First-principles data

ordered Mg0.75Cd0.25O (space group Pm-3m, no. 221), under 4.5 GPa / PBEsol / wavenumber of the lowest-lying optical phonon at the Brillouin zone centre (negative if imaginary): 137.9 cm⁻¹ / mean electronic dielectric constant ε_∞: 3.894 / isotropically averaged refractive index n(λ → ∞): 1.973 / n_e − n_o: 0.000
ZnGeN2 (space group R3m, no. 160), +0.8% equibiaxial strain in (0001) / PET-MAD-S 1.6 (machine-learned potential) (remark: without LO-TO splitting) / top zone-centre optical mode: 794 cm⁻¹ [experiment: unstrained ZnGeN2 (Pna21): highest zone-centre phonon 785.9 cm⁻¹ (single crystal, polarized micro-Raman)]
ordered Ga0.5Al0.5P (space group P3m1, no. 156) / PBEsol / unit cell dimension a: 3.852 angstrom / c: 6.339 angstrom / calculated density: 3.235 g/cc / mean nearest-neighbour (NN) spacing: 2.362 angstrom / shortest Ga–neighbor distance in the first coordination shell: 2.363 angstrom / largest Ga–ligand distance in the first coordination shell: 2.367 angstrom
SnSi3 (space group P3m1), +1.6% uniaxial strain along [11-20], other dimensions held / LDA / mean nearest-neighbour (NN) spacing: 2.413 angstrom / shortest Si–neighbor distance in the first coordination shell: 2.355 angstrom / largest Si–ligand distance in the first coordination shell: 2.587 angstrom